First-principles data

| Formula | Symmetry | Case | Method | Result | measured |
|---|---|---|---|---|---|
| CuS$_3$Sr$_2$ | P$\bar{6}$, No. 174 | - | PET-OMat-S (machine-learned potential) | elastic constant C11 38.29 GPa; elastic constant C12 65.59 GPa; elastic constant C13 21.92 GPa; elastic constant C33 41.10 GPa; elastic constant C44 1.00 GPa | - |
| N$_2$SrTi | P4/nmm, No. 129 | - | HSE06 hybrid DFT | calculated smallest direct gap 1.910 eV | band gap 1.63 eV (polycrystal, optical absorption edge) |
| SiO2 | P6222 | -1.2% biaxial strain in the (0001) plane | DFT (PBE) | lowest optical phonon at the zone centre (negative if imaginary) -74.33 cm⁻¹; mean electronic relative permittivity 2.358 | unstrained SiO2 (phase not stated): electronic permittivity 2.3 (square of refractive index) |
| Al$_3$Cu$_3$Ni$_2$ | P4mm, No. 99 | at 15 GPa | DFT (PBEsol) | volume 11 Å³/atom | - |